{"compound": "orthorhombic ordered Hf₀.₂₅Zr₀.₅Ti₀.₂₅O₂", "space_group": "C222", "system": "vanadium incorporated on the Zr sublattice, 25% V-doped", "method": "r2SCAN+rVV10", "net spin magnetisation per cell [μB]": 1, "maximum local spin moment [μB]": 0.751}
{"compound": "orthorhombic intermetallic MgAl₃", "space_group": "Cmmm", "system": "neutral vacancy on the Al sublattice (VAl) (next to 10 Al and 2 Mg), 32-atom simulation cell, Al-rich chemical potentials", "method": "DFT (PBE)", "remark": "doubtful: it includes the strain energy of another functional's geometry", "formation enthalpy [eV]": 0.84}
{"compound": "monoclinic SnZnTe₂ (tin zinc telluride)", "space_group": "Pm", "method": "mBJ", "computed width of the largest electronic gap close to EF [eV]": 0.277, "computed HOMO-LUMO energy gap ΔEHL [eV]": 0.277}
{"compound": "Sn3Se2S2O2", "system": "sheet", "method": "r2SCAN+D3(BJ)", "ionization potential [eV]": 6.59}
{"compound": "TiNbB2", "space_group": "Amm2", "system": "(010) surface, 4.9 Å film", "method": "DFT (PBEsol)", "surface formation energy [J m-2]": 3.86}
{"compound": "InGaN2", "space_group": "P3m1", "method": "HSE06@PBE", "computed band gap [eV]": 1.38, "measured": "In0.5Ga0.5N (alloy, wurtzite, P63mc): band gap 1.75 eV (film, 295 K, optical absorption)"}
{"compound": "trigonal Mo₄Cr₄CN₇", "space_group": "P3m1", "method": "DFT (PBE)", "remark": "doubtful", "lattice constant a [angstrom]": 2.784, "lattice parameter c [angstrom]": 21.79}
{"compound": "rhombohedral WSiC₂", "space_group": "R3m", "system": "(11-20)-oriented surface, 9.3 Å thick film", "method": "DFT (PBEsol)", "remark": "doubtful: it includes the strain energy of another functional's geometry", "surface formation energy [J m-2]": 2.28}
{"compound": "cubic MgO (magnesium oxide)", "space_group": "F-43m", "method": "MACE-MPA-0 (machine-learned potential)", "max. Γ phonon freq. (computed cell) [1/cm]": 491.7}
{"compound": "rhombohedral ScAlInGaO₆", "space_group": "R3", "method": "SevenNet-l3i5 (machine-learned potential)", "VRH shear modulus G [GPa]": 81.20, "Hill-averaged Young's modulus [GPa]": 212.3, "elastic stiffness c11 [GPa]": 313.6, "elastic stiffness c12 [GPa]": 146.2, "elastic stiffness c13 [GPa]": 112.9, "elastic stiffness c33 [GPa]": 287.3}
{"compound": "SrMn2P2", "space_group": "P-3m1", "system": "neutral Mn vacancy, 30-atom cell", "method": "DFT (PBEsol)", "average DOS within approximately ±0.4 eV of the Fermi level [states/eV per atom]": 0.738, "spin polarization P close to the Fermi level [%]": -1.85, "net spin magnetisation per cell [μB]": 19.88, "maximum local spin moment [μB]": 2.069}
{"compound": "zinc-blende ZnS", "space_group": "F-43m", "method": "PET-MAD-S 1.6 (machine-learned potential)", "atomic volume [Å³ per atom]": 19.6, "measured": "volume 20.51 Å³/atom (diffraction)"}